Ga2AlP2Sb [Imm2] ((001) in-plane biaxial strain of -2.25%) was studied in DFT-PBE (remark: doubtful), where its hole effective mass m_h* harmonically averaged over directions equals 0.172 m_e.

ScGe2SbSe5 [P3m1] (-1.5% biaxial strain in the (0001) plane) was studied in DFT (LDA), where its electron band mass equals 0.58 m_e.

Al4P3As [Amm2] was studied in DFT-PBE, where its low-frequency dielectric constant equals 10.7.

Within HSE06@PBE, MgCd3O4 [P3m1] is found to have a calculated minimum direct energy gap of 1.400 eV.

infinite-layer CaCoO2 [P4/mmm] (uniaxial [100] strain of +2%) was studied in PW91, where its mean density of states in a window of roughly ±0.2 eV centred on E_F equals 0.763 states/eV per atom, its average band velocity magnitude at E_F equals 2.709 10⁵ m/s, its DOS spin polarization near E_F equals -73.83 % and its max. atomic spin moment m_s equals 1.694 μ_B.

Within DFT-PBE, ZnGeN2 [P21/c] is found to have a volumetric mass density of 5.553 g/cm3, a mean distance to the closest neighbouring atom of 1.916 angstrom, a lattice parameter a of 5.555 angstrom, a b lattice parameter of 6.457 angstrom, a lattice parameter c of 5.538 angstrom and a β (conventional cell) of 91.22 °.

In experiments on Ag2S (P21/c), the density is 7.32 g/cm³ (293 K). Ag2S [P43212] was studied in DFT-r2SCAN, where its volumetric mass density equals 6.811 g/cm3, its mean distance to the closest neighbouring atom equals 2.531 angstrom, its lattice parameter a equals 4.501 angstrom, its lattice parameter c equals 11.93 angstrom and its mean Ag-site bond distance (CN = 8) equals 2.836 angstrom.

BiNbTe4 [Imma] ((010) in-plane biaxial strain of -0.5%) was studied in DFT-r2SCAN, where its atomic volume equals 34.5 A^3/atom.

BiLuAl2O6 [I-42m] (pressure: 4 GPa) was studied in LAK, where its calculated minimum direct energy gap equals 3.541 eV.

In experiments on NiPS3 (C2/m), the ordered moment is 1.05 μB (for Ni, by neutron diffraction). Within PBE+D3(BJ), NiPS3 [C2/m] is found to have a max. atomic spin moment m_s of 1.079 μ_B.

Within DFT (LDA), B2 CaPd is found to have a calculated E_gap of 0.00 eV.

As measured, P2O5 (Fdd2) has a formation enthalpy of -3096 kJ/mol for P4O10 (orthorhombic, 298 K). o-P2O5 was studied in LAK (remark: doubtful: it includes the strain energy of another functional's geometry), where its heat of formation equals -2.17 eV atom⁻¹.